DFT results

r2SCAN+rVV10 predicts that a Cl6SnTl2(111) slab (Fm-3m, No. 225) has an electron affinity at the semilocal level of 4.67 eV and a semilocal ionization energy of 7.75 eV.

a hydrogen-like model (on r2SCAN+rVV10's band mass) gives Cd_i in β-As2Te3 (remark: a hydrogen-like estimate) a donor ionisation energy (EC − ED) of 0.00 eV and an energy separation between the deepest defect level and the nearest band edge of 0.00 eV.

DFT-r2SCAN predicts that AsFMgSr (P4/nmm, No. 129) has a ΔEf of -2.30 eV per atom.

the study of adsorption in HSE06 (starting from r2SCAN's structures) gives a MgO6Sr2W(110) slab (I4/m, No. 87) an E_ads(H) from HSE06 of 0.47 eV.

DFT-r2SCAN predicts that S_i in α-N4Si3 (P31c, No. 159) has a binding energy (BE) of one additional S atom of -3.67 eV, a lattice volume expansion due to a single sulfur interstitial of 6.9 Å3 and a ΔM_tot of the cell on adding one S atom of 0.00 μ_B.

DFT-r2SCAN gives the (100) surface of Ti2C (Fd-3m) (remark: on (100), O next to Ti, H to C) a H2O dissociated-state energy with the fragments next to each other (r2SCAN meta-GGA) of -2.09 eV.

a hydrogen-like model (on r2SCAN+rVV10's band mass) gives Al on Cd's site in Cd4TeSe2S (I-42m) (remark: a hydrogen-like estimate) a depth of the defect donor level from the conduction band edge (HSE06 hybrid functional) of 0.02 eV and a HSE06 energy separation between the deepest defect level and the nearest band edge of 0.02 eV.

DFT-r2SCAN gives Dy2MgO6Zr (P2_1/c, No. 14) an atomic volume of 12.2 A^3/atom.

DFT-r2SCAN predicts that a BBaPd4(001) slab (Pnma, No. 62) has a surface formation energy of 0.94 J m-2.

the study of a defect (r2SCAN, against HSE06's band edges) predicts that Ga_Si in chalcopyrite As2SiZn has a defect formation energy at mid-gap under the most favorable growth conditions of -0.27 eV.

DFT-HSE06 predicts that alpha-GeTe (R3m) has a hole Fermi surface complexity factor (HSE06) of 8.5, a minimum effective mass of holes over all directions at the HSE06 level of 0.18 m_0, a mh* in the heaviest direction (HSE06) of 0.25 m_0, a HSE06 minimum direct VB1–VB2 splitting near the VBM of 1.54 eV, an assured valence-band Fermi surface complexity factor Nv*K* from HSE06 of 8.5 and an assured DOS mass md* for holes from HSE06 of 0.83 m_0.

r2SCAN+rVV10 predicts that a neutral O vacancy in AgMnVO4 (Pnma) (O-rich) has an E_f of 4.23 eV.

DFT-HSE06 predicts that BiScTe3 (R3m) has a calculated smallest valence-to-conduction band separation at the same k-point of 1.44 eV.

DFT-HSE06 gives BiO6Sm3 (R-3, No. 148) (remark: 4f levels left out) a calculated smallest valence-to-conduction band separation at the same k-point of 3.85 eV.

DFT-r2SCAN predicts that Ba6Pt2Rh (Pnnm, No. 58) has an atomic volume of 43.3 A^3/atom.

DFT-r2SCAN gives Fe5Co2 (C2/m) an elastic shear modulus of 102 GPa and an elastic modulus (E) of 260 GPa.

DFT-r2SCAN predicts that CaCuIn3 (Pnma, No. 62) has a bulk modulus of 57 GPa.

G0W0 with the Bethe-Salpeter equation (from r2SCAN) gives O3TeTl2 (P2_1/c, No. 14) a calculated optical band gap (G0W0-BSE) of 3.37 eV, a lowest direct excitonic transition energy from G₀W₀ and the Bethe–Salpeter equation of 3.38 eV and a calculated Eb of the optical-gap exciton of 0.30 eV.

r2SCAN+rVV10 gives Cd2Hg2MgSe5 (I-4m2, No. 119) a calculated energy gap of 0.50 eV.

DFT-r2SCAN gives Y15MnO16(O2)8 (Cm) a ΔEf of -3.11 eV per atom.

r2SCAN+rVV10 gives In5Se7Tl (P2_1/m, No. 11) an atomic volume of 26.0 A^3/atom. Measurements on In5Se7Tl (P21/m) find a volume of 25.80 Å³/atom (diffraction).

DFT-r2SCAN predicts that KO2Sn (P-1, No. 2) has a ΔEf of -1.71 eV per atom.

DFT-r2SCAN predicts that a PbSnTe2(21-34) slab (R-3m, No. 166) has a surface formation energy of 0.23 J m-2.

DFT-r2SCAN predicts that interstitial Cu in Ti2Ge3Si (Pmma) has a binding energy (BE) of one additional Cu atom of -2.04 eV, a lattice volume expansion due to a single copper interstitial of 16.7 Å3 and a ΔM_tot of the cell on adding one Cu atom of 0.00 μ_B.

DFT-r2SCAN gives layered perovskite F4NiRb2 a highest magnetic moment on any atom of 1.70 μ_B, a volume magnetization μ0M of 0.00 T and a magnetic energy difference ΔE = E_other − EFM (lowest-energy other order) of -67 meV per magnetic atom.

r2SCAN+rVV10 gives matlockite-type SrClF (P4/nmm) a ΔEf of -3.68 eV per atom.

DFT-HSE06 predicts that Se5Te (C2, No. 5) has a calculated smallest valence-to-conduction band separation at the same k-point of 1.49 eV and a calculated electronic band gap Eg with SOC included of 1.32 eV.

DFT-r2SCAN predicts that a GaGdPd2(101) slab (Pnma, No. 62) has a H adsorption energy (r2SCAN) of -0.61 eV, an adsorption energy of CO calculated with the r²SCAN functional of -1.459 eV and a difference in adsorption energy (H minus CO) at the r2SCAN level of 0.85 eV.

DFT-r2SCAN predicts that Ca10AlTi8TaSi10O50 (P-1) has a ρ of 3.74 g/cm^3, an E_compound − E_competing phases of 1 meV/atom and a cohesive energy (E_coh) of 6.55 eV per atom.

BEEF-vdW, on RPBE's structures predicts that a Pt2Te3(0001) slab (R-3m, No. 166) has a H adsorption energy (BEEF-vdW) of 0.94 eV, a S adsorption energy (BEEF-vdW) of 0.82 eV and a difference in adsorption energies ΔE_ads(H) − ΔE_ads(S) at the BEEF-vdW level of 0.12 eV.

DFT-r2SCAN predicts that Sr9Pb3O2 (P-3m1) has a ΔEf of -1.30 eV per atom.

r2SCAN+rVV10 gives a luzonite-type In0.25Ga0.75P(110) slab (P-43m, No. 215) a surface formation energy of 0.97 J m-2.